[PET-MAD-S 1.6 (machine-learned potential)] SZn in P3m1, +1% (10-10) biaxial strain (remark: without LO-TO splitting): highest-frequency Γ mode without LO–TO splitting = 338 cm-1 [experiment: unstrained SZn (F-43m): highest zone-centre phonon = 277.5 cm⁻¹ (16 K, Raman scattering)]
[PET-OMat-S+D3(BJ) (machine-learned potential)] As6Ga5In in P3m1 (remark: without LO-TO splitting): highest-frequency Γ mode without LO–TO splitting = 268 cm-1
[DFT-r2SCAN] Au4Ba2InMgZn4 in C2/m (remark: without LO-TO splitting): highest-frequency Γ mode without LO–TO splitting = 217 cm-1
[DFT-HSE06] LaNRu2Si2 in I4/mmm, uniaxially strained by +3% along [110] (remark: without LO-TO splitting): highest-frequency Γ mode without LO–TO splitting = 997 cm-1
[DFT-r2SCAN] ScW5 in Cmmm (remark: without LO-TO splitting): highest-frequency Γ mode without LO–TO splitting = 302 cm-1
[DFT-PBEsol] CTiY in P4/nmm, in the YTiO lattice (remark: without LO-TO splitting): highest-frequency Γ mode without LO–TO splitting = 728 cm-1
[PET-OMat-S (machine-learned potential)] Ga4Pt2ScSr in Amm2 (remark: without LO-TO splitting): highest-frequency Γ mode without LO–TO splitting = 217 cm-1
[DFT-HSE06] RbPdH3 in P63/mmc (remark: without LO-TO splitting): highest-frequency Γ mode without LO–TO splitting = 1451 cm-1
[PET-OMat-S+D3(BJ) (machine-learned potential)] F6NS2Sb in C2/m, at 2 GPa (remark: without LO-TO splitting): highest-frequency Γ mode without LO–TO splitting = 1520 cm-1
[PET-MAD-S 1.6 (machine-learned potential)] BCTi2 in Amm2 (remark: without LO-TO splitting): highest-frequency Γ mode without LO–TO splitting = 670 cm-1
[DFT-HSE06] HfNSc in P-6m2 (remark: without LO-TO splitting): highest-frequency Γ mode without LO–TO splitting = 555 cm-1
[DFT-r2SCAN] Al3InP4 in P-4m2, at 0.5 GPa (remark: without LO-TO splitting): highest-frequency Γ mode without LO–TO splitting = 465 cm-1
[DFT-PBEsol] MgMn4Nb in F-43m (remark: without LO-TO splitting): highest-frequency Γ mode without LO–TO splitting = 365 cm-1
[DFT-r2SCAN] Ga2InN4Sc in I-4, in the YInGa2N4 lattice (remark: without LO-TO splitting): highest-frequency Γ mode without LO–TO splitting = 586 cm-1
[DFT-r2SCAN] BiF4Fr2H2Rb in I4/mmm (remark: without LO-TO splitting): highest-frequency Γ mode without LO–TO splitting = 1278 cm-1
[MACE-MPA-0 (machine-learned potential)] BaS4SrZr in P2_1/m (remark: without LO-TO splitting): highest-frequency Γ mode without LO–TO splitting = 395 cm-1
[DFT-r2SCAN] CaCl3In in Cmcm (remark: without LO-TO splitting): highest-frequency Γ mode without LO–TO splitting = 251 cm-1
[DFT-PBEsol] CuPS3 in P4_2/mnm, under uniaxial strain of +3.6% in the [001] direction, other dimensions fixed (remark: without LO-TO splitting): highest-frequency Γ mode without LO–TO splitting = 550 cm-1
[PET-OMat-S (machine-learned potential)] Al4As4GaP in I-4m2 (remark: without LO-TO splitting): highest-frequency Γ mode without LO–TO splitting = 422 cm-1
[PET-OMat-S (machine-learned potential)] Cl4CuLi3 in I-42m (remark: without LO-TO splitting): highest-frequency Γ mode without LO–TO splitting = 365 cm-1
[BEEF-vdW] CoTi2 in I4/mcm, in the Zr2Co lattice (remark: without LO-TO splitting): highest-frequency Γ mode without LO–TO splitting = 198 cm-1
[DFT-PBEsol] Cd3Mg2S5 in R3m, -0.75% (0001) biaxial strain (remark: without LO-TO splitting): highest-frequency Γ mode without LO–TO splitting = 388 cm-1
[DFT (LDA)] BiTeF in P3m1 (remark: doubtful: it relaxed to a cell whose proportions differ from the given one's by over 8%; without LO-TO splitting): highest-frequency Γ mode without LO–TO splitting = 192 cm-1
[DFT-PBEsol] In3NbS4 in I-43m (remark: without LO-TO splitting): highest-frequency Γ mode without LO–TO splitting = 424 cm-1